DFT results

Compound & Space group & Method & Result & measured \\
\hline
monoclinic VThO4F & C2/m & r²SCAN shifted to the HSE06 gap & n (E ∥ b, λ = 589 nm) 1.87; refractive index n for 589 nm light polarised nearly normal to the b–c plane 1.96; principal index of refraction at λ = 589 nm with vibration direction 6° from c 1.99 & - \\
monoclinic C18H16Br2N4 & P21/c & r²SCAN+rVV10 shifted to the HSE06 gap & n (E ∥ b, λ = 589 nm) 1.66; refractive index at 589 nm in a direction 39° from the a axis 1.82; principal index of refraction at λ = 589 nm with vibration direction 30° from c 3.15 & - \\
C6H20N4Si & P-1 & r²SCAN+rVV10 shifted to the HSE06 gap & principal index of refraction at λ = 589 nm with vibration direction 34° from c 1.57; refractive index at 589 nm in a direction 46° from the a axis 1.59; refractive index at 589 nm for light polarized at 34° to b 1.60 & - \\
Rb2GdTmS4 & P-3m1 & r²SCAN+rVV10 shifted to the HSE06 gap & ordinary index no at 589 nm (E ⊥ c) 2.30; refractive index n in the crystallographic c direction at λ = 589 nm 2.19 & - \\
baghdadite (ZrCa3Si2O9) & - & r²SCAN shifted to the HSE06 gap & n (E ∥ b, λ = 589 nm) 1.74; principal index of refraction at λ = 589 nm with vibration direction 23° from c 1.75; refractive index at 589 nm in a direction 22° from the a axis 1.77 & refractive index 1.652 (baghdadite, at 589 nm, least principal value) \\
monoclinic GaLaBaSe4 & P21/m & r²SCAN+rVV10 shifted to the HSE06 gap & principal index of refraction at λ = 589 nm with vibration direction 49° from c 2.65; n (E ∥ b, λ = 589 nm) 2.69; refractive index at 589 nm in a direction 31° from the a axis 2.71 & - \\
CaNb2O6 & P-31m & r²SCAN shifted to the HSE06 gap & ordinary index no at 589 nm (E ⊥ c) 2.20; refractive index n in the crystallographic c direction at λ = 589 nm 2.00 & CaNb2O6 (fersmite, Pbcn): refractive index 2.18 (single crystal, greatest principal value); CaNb2O6 (Pbcn): refractive index 2.19 (along c, immersion in S-Se melts) \\
trigonal CuLiCs2F6 & P-3m1 & r²SCAN shifted to the HSE06 gap & ordinary index no at 589 nm (E ⊥ c) 1.58; refractive index n in the crystallographic c direction at λ = 589 nm 1.61 & - \\
monoclinic MgYKS3 & P21/m & r²SCAN+rVV10 shifted to the HSE06 gap & principal index of refraction at λ = 589 nm with vibration direction 35° from c 2.03; refractive index at 589 nm in a direction 50° from the a axis 2.13; n (E ∥ b, λ = 589 nm) 2.14 & - \\
orthorhombic UFeSe3 & Cmcm & r²SCAN shifted to the HSE06 gap & index of refraction along a at a wavelength of 589 nm 3.87; n (E ∥ b, λ = 589 nm) 3.89; refractive index n in the crystallographic c direction at λ = 589 nm 4.52 & - \\
orthorhombic AgTe2F11 & Ima2 & r²SCAN shifted to the HSE06 gap & index of refraction along a at a wavelength of 589 nm 1.55; n (E ∥ b, λ = 589 nm) 1.56; refractive index n in the crystallographic c direction at λ = 589 nm 1.51 & - \\
Zn2WMoO6 & P21/c & r²SCAN+U shifted to the HSE06 gap & refractive index at 589 nm nearly normal to the ab plane 2.41; refractive index at 589 nm in a direction 7° from the a axis 3.08; n (E ∥ b, λ = 589 nm) 3.12 & - \\
trigonal HfGaInCl6 & P312 & r²SCAN+rVV10 shifted to the HSE06 gap & ordinary index no at 589 nm (E ⊥ c) 2.11; refractive index n in the crystallographic c direction at λ = 589 nm 1.99 & - \\
rhombohedral AuCsBr2 & R-3m & r²SCAN+rVV10 shifted to the HSE06 gap & ordinary index no at 589 nm (E ⊥ c) 1.55; refractive index n in the crystallographic c direction at λ = 589 nm 1.75 & - \\
rhombohedral RhTe6Cl3 & R-3c & r²SCAN+rVV10 shifted to the HSE06 gap & ordinary index no at 589 nm (E ⊥ c) 4.06; refractive index n in the crystallographic c direction at λ = 589 nm 4.43 & - \\
orthorhombic SnCuYTe3 & Cmcm & r²SCAN+rVV10 shifted to the HSE06 gap & index of refraction along a at a wavelength of 589 nm 5.55; n (E ∥ b, λ = 589 nm) 5.00; refractive index n in the crystallographic c direction at λ = 589 nm 4.79 & - \\
monoclinic SnCs4SiSe6 & Cm & r²SCAN+rVV10 shifted to the HSE06 gap & n (E ∥ b, λ = 589 nm) 2.05; refractive index at 589 nm in a direction 18° from the a axis 2.20; principal index of refraction at λ = 589 nm with vibration direction 51° from c 2.22 & - \\
Rb2WSCl5 & I4mm & r²SCAN+U+rVV10 shifted to the HSE06 gap & ordinary index no at 589 nm (E ⊥ c) 2.03; refractive index n in the crystallographic c direction at λ = 589 nm 2.54 & - \\
monoclinic IrK2Br4F2 & C2/m & r²SCAN+rVV10 shifted to the HSE06 gap & principal index of refraction at λ = 589 nm with vibration direction 9° from c 1.87; n (E ∥ b, λ = 589 nm) 2.01; refractive index n for 589 nm light polarised nearly normal to the b–c plane 4.23 & - \\
triclinic C14H13NO5 & P-1 & r²SCAN+rVV10 shifted to the HSE06 gap & refractive index at 589 nm for light polarized at 35° to b 1.60; principal index of refraction at λ = 589 nm with vibration direction 44° from c 1.83; refractive index at 589 nm in a direction 14° from the a axis 2.05 & - \\
monoclinic OsY2LiO6 & P21/c & r²SCAN shifted to the HSE06 gap & principal index of refraction at λ = 589 nm with vibration direction 5° from c 2.22; refractive index at 589 nm in a direction 36° from the a axis 2.28; refractive index at 589 nm for light polarized at 16° to b 2.38 & - \\
monoclinic NiSbO2I & P21/m & r²SCAN+U+rVV10 shifted to the HSE06 gap & n (E ∥ b, λ = 589 nm) 2.34; principal index of refraction at λ = 589 nm with vibration direction 26° from c 2.48; refractive index at 589 nm in a direction 20° from the a axis 2.58 & - \\
orthorhombic Sr5B3O9Br & C2221 & r²SCAN shifted to the HSE06 gap & index of refraction along a at a wavelength of 589 nm 1.74; n (E ∥ b, λ = 589 nm) 1.73; refractive index n in the crystallographic c direction at λ = 589 nm 1.73 & - \\
monoclinic TiAsO4 & Cm & r²SCAN+U shifted to the HSE06 gap & n (E ∥ b, λ = 589 nm) 2.05; refractive index at 589 nm nearly normal to the ab plane 2.07; refractive index at 589 nm in a direction 6° from the a axis 2.32 & - \\
rhombohedral BaCa6O17As4 & R-3m & r²SCAN shifted to the HSE06 gap & ordinary index no at 589 nm (E ⊥ c) 1.78; refractive index n in the crystallographic c direction at λ = 589 nm 1.76 & - \\
C12H8Br2O & Ccc2 & r²SCAN+rVV10 shifted to the HSE06 gap & index of refraction along a at a wavelength of 589 nm 1.65; n (E ∥ b, λ = 589 nm) 2.09; refractive index n in the crystallographic c direction at λ = 589 nm 1.87 & - \\
rhombohedral CrAlSc2S6 & R3 & r²SCAN shifted to the HSE06 gap & ordinary index no at 589 nm (E ⊥ c) 2.98; refractive index n in the crystallographic c direction at λ = 589 nm 3.04 & - \\
Fr2GeTe3O12 & R-3m & r²SCAN shifted to the HSE06 gap & ordinary index no at 589 nm (E ⊥ c) 1.97; refractive index n in the crystallographic c direction at λ = 589 nm 2.01 & - \\
triclinic C16H20N2O8 & P-1 & r²SCAN+rVV10 shifted to the HSE06 gap & principal index of refraction at λ = 589 nm with vibration direction 31° from c 1.51; refractive index at 589 nm for light polarized at 32° to b 1.92; refractive index at 589 nm for light polarized at 58° to b 2.91 & - \\
triclinic C19H14IN & P-1 & r²SCAN+rVV10 shifted to the HSE06 gap & principal index of refraction at λ = 589 nm with vibration direction 57° from c 1.71; refractive index at 589 nm in a direction 24° from the a axis 2.12; refractive index at 589 nm for light polarized at 29° to b 2.28 & - \\
Na4MnN3 & C2/c & r²SCAN shifted to the HSE06 gap & refractive index n in the crystallographic c direction at λ = 589 nm 1.83; n (E ∥ b, λ = 589 nm) 2.22; RI (589 nm, ⊥ bc plane) 2.26 & - \\
triclinic C12H4F4I2N2 & P-1 & r²SCAN+rVV10 shifted to the HSE06 gap & refractive index at 589 nm in a direction 36° from the a axis 1.57; refractive index at 589 nm for light polarized at 47° to b 1.88; principal index of refraction at λ = 589 nm with vibration direction 43° from c 2.19 & - \\